Calculated properties

Bi substituting for Si in MgSiO3 post-perovskite (space group Cmcm) (1 in 6) was studied in DFT-r2SCAN, where its computed ε(lowest unoccupied) − ε(highest occupied) equals 0.000 eV.
Within DFT-r2SCAN, MnAlSi (space group I4mm, #107) is found to have a unit-cell parameter a of 2.998 Å, a unit-cell edge length c of 7.918 Å, a calculated density of 5.133 g/cm^3, an average nearest-neighbour interatomic distance of 2.431 Å and a mean interatomic distance between silicon and its 14 nearest neighbouring atoms of 2.659 Å.
Within DFT-r2SCAN, a neutral Pd antisite on the Ir site in IrPd$_2$Zn$_5$ (space group I4/mmm, #139) (32-atom cell) is found to have a near-Fermi-level density of states (DOS, window half-width ≈ 0.4 eV) of 0.273 states/eV per atom.
La$_4$B$_2$O$_4$N (space group Cm, #8) was studied in TPSS (remark: doubtful: it includes the strain energy of another functional's geometry), where its energy of mixing ΔE$_{mix}$ (reference states: La$_4$B$_2$N$_5$ and La$_4$B$_2$O$_5$, both in space group C2/m) equals -41.61 meV/atom.
Within DFT-r2SCAN, NbAlCo$_2$ (space group I-4m2, #119) is found to have a near-Fermi-level density of states (DOS, window half-width ≈ 0.4 eV) of 0.726 states/eV per atom and an energy of mixing ΔE$_{mix}$ (reference states: NbAl$_3$ and NbCo$_3$, both in space group I4/mmm) of 40.18 meV/atom.
Within MVS, In$_3$GaTe$_2$Se$_2$ (space group Pm, #6) (remark: doubtful: the result may owe much to the strain of another method's geometry) is found to have a computed smallest direct gap of 1.398 eV.
LaYScGa$_2$ (space group F222, #22) was studied in DFT-r2SCAN, where its calculated density equals 5.288 g/cm^3, its average nearest-neighbour interatomic distance equals 2.865 Å, its mean interatomic distance between scandium and its 8 nearest neighbouring atoms equals 3.085 Å and its mean interatomic distance between yttrium and its 8 nearest neighbouring atoms equals 3.085 Å.
Within DFT-HSE06, a CaNiAgGe(100) slab (space group P4/nmm, #129) (9.8 Å film) is found to have a computed band gap of 0.00 eV.
FePdPt$_3$ (space group P-1, #2) was studied in EAM (force field), where its mean atomic volume equals 14.0 Å3/atom.
Within vdW-DF-cx, a neutral Sc vacancy in Mg$_7$Sc (space group I4/mmm, #139) (72-atom cell, Mg-rich) (remark: doubtful: it includes the strain energy of another functional's geometry) is found to have an energy of formation of 1.20 eV.
Within DFT-r2SCAN, Hf$_3$ZrN$_3$ (space group R3m, #160) is found to have a unit-cell parameter a of 3.205 Å and a unit-cell edge length c of 31.64 Å.
Within DFT-PBEsol, Pd substituting for Ta in Ba2LaTaO6 (space group R-3) (1 in 4) is found to have a total magnetic moment per cell of 1 μ_B and a max. atomic spin moment m$_s$ of 0.292 μ_B.
A neutral Mo antisite on the Si site (next to 6 Co, 1 Mo and 6 Si) in MoCo$_3$Si$_4$ (space group R3, #146) (32-atom cell, from the pure elements) was studied in PET-OMAD-S (machine-learned potential), where its energy of formation equals 1.86 eV.
Within MACE-MPA-0 (machine-learned potential), a Co$_4$Pt$_3$Ni(010) slab (space group Immm, #71) (5.6 Å film) is found to have a surface energy γ of 2.15 J/m^2.
Within DFT-r2SCAN, NpRu2Si2 (space group I4/mmm) is found to have a near-Fermi-level density of states (DOS, window half-width ≈ 0.2 eV) of 0.559 states/eV per atom, a spin polarisation in the vicinity of the Fermi level of 19.78 % and a max. atomic spin moment m$_s$ of 3.667 μ_B. In the lab, NpRu2Si2 (I4/mmm) shows an ordered moment of 1.5 μB (for Np).
Within DFT-r2SCAN, a neutral Mg antisite on the Pd site in Mg$_3$Y$_3$PtPd$_2$ (space group P31m, #157) (54-atom cell) is found to have a near-Fermi-level density of states (DOS, window half-width ≈ 0.4 eV) of 0.697 states/eV per atom.